We ran r2SCAN on Li3Co4Al5 in P4/mmm and found that its bulk modulus is 61 GPa.

We ran r2SCAN on orthorhombic SrSm3Si4 in Cmcm, orthorhombic and found that its density is 5.62 g/cm³, its energy above competing phases is 37 meV/atom and its states at Fermi level is 0.46 per eV per atom.

We ran r2SCAN on the (001) surface of tetragonal Fe2CoPt in P4/mmm, tetragonal and found that its surface energy is 2.35 J/m².

When the (100) surface of tetragonal YbNiRhAs2 in P4/nmm, tetragonal (without spin polarization) is calculated with r2SCAN, the surface energy is 1.04 J/m².

We ran r2SCAN on the (0001) surface of hexagonal ScZr2TaSnC3 in P6_3mc, hexagonal and found that its surface energy is 1.77 J/m².

When the (110) surface of MgHfIr2 in Fm-3m is calculated with r2SCAN, the work function is 4.44 eV.

When BaPdSe in P213 is calculated with r2SCAN, the shear modulus is 8 GPa and the Young's modulus is 22 GPa.

When triclinic LiZn7V7O24(SO4) in P1, triclinic is calculated with PBEsol, the net moment is 0.00 μB per atom.

When the (010) surface of monoclinic TaTeI3 in C2/c, monoclinic is calculated with r2SCAN, the surface energy is 0.02 J/m².

We ran r2SCAN on the (01-13) surface of trigonal YAlSi2 in P-3m1, trigonal and found that its work function is 4.15 eV.

When orthorhombic Ca12Cr11TaO48 in C222, orthorhombic is calculated with r2SCAN+U, the energy of formation is -2.45 eV per atom.

We ran r2SCAN+rVV10 on Mo3Se4 in R-3 and found that its volume is 21.4 Å³ per atom. In the lab, it shows a volume of 21.06 Å³/atom (diffraction).

We ran r2SCAN on trigonal Fe2Pt7 in P-31m, trigonal and found that its net moment is 1.02 μB per atom.

We ran r2SCAN on trigonal Sc7Zr11HgB34Bi in P3m1, trigonal and found that its flatness of the equilibrium shape is 8.78, its share of the equilibrium shape on its main form of face is 82 % and its mean surface energy of the equilibrium shape is 0.81 J/m².

We ran RPBE against the same mixture relaxed again on orthorhombic Fe7Co11 in Cmmm, orthorhombic (compare: mixture) and found that its energy in RPBE above the mixture of its competing phases is 36 meV per atom.

We ran r2SCAN on Mn5GeB2 in I4/mcm and found that its density is 7.11 g/cm³, its energy above competing phases is 53 meV/atom, its cohesive energy is 4.30 eV/atom and its states at Fermi level is 0.55 per eV per atom.

We ran DD-r2SCANH with spin-orbit coupling on Cs2PdTe2 in Pmmn and found that its excess of the least direct gap over the band gap by DD-r2SCANH is 0.82 eV.

We ran r2SCAN on hexagonal TaSi2 and found that its calculated band gap is 0.00 eV. Experiment gives TaSi2 (P6422) a band gap of 0 eV (a metal, no gap).

We ran r2SCAN+U on orthorhombic Mg4Mo3O12 in Pnma, orthorhombic and found that its energy of formation is -2.42 eV per atom.

We ran HSE06 on hexagonal Na6WN4 in P6_3mc, hexagonal and found that its calculated band gap is 2.68 eV.

When Ti2TaNb2O7(PO4)3 in P1 is calculated with r2SCAN, the volume is 11.5 Å³ per atom.

When rhombohedral RuIr2Zn9 in R-3m, rhombohedral is calculated with r2SCAN (remark: the magnetic order is undecided), the net moment is 0.01 μB per atom.

When tetragonal TiAg6Al2 in I4/mmm, tetragonal is calculated with r2SCAN, the density is 8.26 g/cm³, the energy above competing phases is 32 meV/atom, the cohesive energy is 3.36 eV/atom and the states at Fermi level is 0.34 per eV per atom.

We ran r2SCAN on cubic ThFeSn in F-43m, cubic and found that its net moment is 0.00 μB per atom.

We ran r2SCAN+rVV10 on cubic GeSe2 in Fd-3m, cubic and found that its energy of formation is -0.16 eV per atom. When GeSe2 (phase not stated) is measured, the formation enthalpy is -90 kJ/mol (298 K).

When the (210) surface of cubic MnFeCo2 in Fm-3m, cubic is calculated with r2SCAN, the work function is 4.12 eV.

We ran r2SCAN on the (010) surface of Ta2Mo16H3Te24 in P-1 and found that its surface energy is 0.30 J/m².

We ran r2SCAN on the (010) surface of KSi3As3 in Pbam and found that its ionization potential is 4.11 eV.

When monoclinic YAl2BO6 in P2_1/c, monoclinic is calculated with PBEsol, at the ground state's structure, the estimated depth of Ce³⁺'s 5d level below the conduction band is 0.64 eV.

When a neutral vacant Se site (Va_Se) in orthorhombic Hg3CdSe4 in Pmn2_1, orthorhombic is calculated with r2SCAN+rVV10, the change of the net moment by a vacancy is 0.00 μB.

We ran HSE06 on tetragonal GaTiO3F in P4_2/m, tetragonal and found that its calculated least direct gap is 3.93 eV.

When tetragonal Ca3Ta2O8 in I4_1/a, tetragonal is calculated with r2SCAN, the net moment is 0.00 μB per atom.